InPd$_{2}$ [Pnma] by r²SCAN => volume per atom 16.5 Å3/atom
ZrAuAl [F-43m] by r²SCAN => volume per atom 20.8 Å3/atom
ellisite (Tl3AsS3) [R3m] by r²SCANh => volume per atom 27.8 Å3/atom; vs experiment: volume = 26.41 Å³/atom (diffraction)
BaGeO$_{6}$Te [P312] by HSEsol => volume per atom 14.3 Å3/atom